crystal, space group, system, method, remark, result, observed
ScNbF₈, "Amm2, No. 38", -, N12, -, computed minimum vertical band gap 4.047 eV, -
LiFeBr₂I₂, "C2, No. 5", -, HISS, -, largest local spin magnetic moment μ_spin 4.034 Bohr magnetons, -
α-SnS, "Pnma, No. 62", -, HSE, -, computed energy gap 1.45 eV, "band gap = 1.09 eV (orthorhombic, 300 K, direct)"
Co₃CuSe₄S₄, "C2/m, No. 12", strained +1.5% in shear between [010] and [100], HSE, -, D(E) averaged from about 0.4 eV below to about 0.4 eV above EF 0.225 states/eV per atom; strain energy 0.373 meV/atom; τ_shear 0.478 GPa, -
CTe₂, "R3̄c, No. 167", at 1 GPa, HSE06+D3, -, computed energy gap 1.32 eV, -
Li₂SiO₃, "Cmc2₁, No. 36", -, GGA-PBEsol, -, density 2.534 g/cm³; mean NN distance 1.726 angstrom; cell length a 9.391 angstrom; unit cell dimension b 5.382 angstrom; unit-cell parameter c 4.666 angstrom; average of the 4 shortest interatomic distances from the Si site 1.649 angstrom, "density = 2530 kg/m³ (298 K, theoretical density), a = 9.394, b = 5.404, c = 4.649 Å (298 K, diffraction, on the paper's own axes)"
Cd₂Zn₂Se₃Te, "C2, No. 5", -1% (001) biaxial strain, HSE, -, computed minimum vertical band gap 1.756 eV; strain energy 1.490 meV/atom; avg. in-plane stress (+ = tension) -0.764 GPa, -
TaNb2Ru8Co, Cm, -, r²SCAN, -, volume per atom 14.3 Å^3/atom, -
Hf₂TiCrN₄, "Imma, No. 74", -, HSE, -, largest local spin magnetic moment μ_spin 2.554 Bohr magnetons, -
MgCdZnHgS₄, "Pmm2, No. 25", keeping the MgCdZnHgSe₄ lattice, r²SCAN, -, computed minimum vertical band gap 1.178 eV, -
NaGaSbH, "P6₃mc, No. 186", -, WC, -, computed energy gap 0.89 eV, -
NaAlSTe, "I2₁2₁2₁, No. 24", -, HSE, -, conduction-band effective mass 0.27 mₑ, -
In₃Al₂N₃P₂, "Cm, No. 8", -, r²SCAN, -, formation energy from the elements -0.47 eV/atom, -
AgCu₆Ge, "P6̄m2, No. 187", -, SCAN, -, D(E) averaged from about 0.2 eV below to about 0.2 eV above EF 0.283 states/eV per atom, -
Al4N2AsSb, Pmm2, "+2% biaxial strain in the (100) plane, other dimensions held", GGA-PBEsol, "doubtful: the k-mesh, or the interpolation on it, may be too coarse", strain energy 9.233 meV/atom; avg. in-plane stress (+ = tension) 3.846 GPa, -
Ti₂CrN₃, "I4/mmm, No. 139", -2.25% (001) biaxial strain, LAK, -, magnetization M 0.33 μB/atom, -
AuH₄WNTe₄, "I4̄, No. 82", keeping the AgH₄WNTe₄ lattice, HSE06+D3, -, computed energy gap 0.96 eV, -
TaNbMo₂, "Pmmm, No. 47", -2% (010) biaxial strain, r²SCAN, -, cell length a 3.152 angstrom; unit cell dimension b 4.567 angstrom; unit-cell parameter c 4.546 angstrom; density 11.82 g/cm³; mean NN distance 2.766 angstrom; smallest first-neighbour distance of niobium 2.766 angstrom, -
TaZn₃, "P6̄m2, No. 187", -, TM, -, computed energy gap 0.00 eV, -
Ti₅C₂N₃, "Immm, No. 71", -1.5% (001) biaxial strain, HSE, -, volume per atom 9.4 Å^3/atom, -
GeSn₆C, "R3m, No. 160", at 4 GPa, GGA-PBEsol, -, computed energy gap 0.00 eV, -
BaAgPO₄, "P4̄2c, No. 112", -, PBEsol+D3, -, computed energy gap 2.22 eV, -
FeIn₄, "Im3̄m, No. 229", -, r²SCAN, -, formation energy from the elements 0.14 eV/atom, -
LuPd₄, "I4/m, No. 87", -, PET-OMAD-S (machine-learned potential), -, stiffness matrix element C44 70.18 GPa; polycrystalline Poisson's ratio ν (Hill average) 0.345; polycrystalline longitudinal sound velocity 4.176 km s⁻¹; polycrystalline shear wave velocity 2.032 km s⁻¹; Debye temperature from elastic constants 268.7 K, -